1. K4Br3Cl (space group Pm-3m): DFT (PBE) electron band mass 0.41 m_0
2. hexagonal zinc sulphide, ε_biax = -3% in the (0001) plane: r2SCAN meta-GGA electron band mass 0.20 m_0 [experimental value: unstrained ZnS (P63mc): electron mass = 0.28 m_e (experimental value quoted from Madelung's 1992 compilation)]
3. ScLiS2 (space group R-3m), at a pressure of 4 GPa: MS2 electron band mass 0.49 m_0
4. Al2CaSe4 (space group I-4): rSCAN electron band mass 0.31 m_0
5. α-Zr2N2S: WC electron band mass 0.42 m_0
6. aluminum nitride (AlN), ε_biax = -1% in the (0001) plane: DFT (PBEsol) electron band mass 0.30 m_0
7. PtHfSi (space group F-43m), ε_biax = +2.4% in the (001) plane: GLLB-SC electron band mass 1.03 m_0
8. BeCd2SeTe2 (space group I-4m2): DFT (PBE) electron band mass 0.11 m_0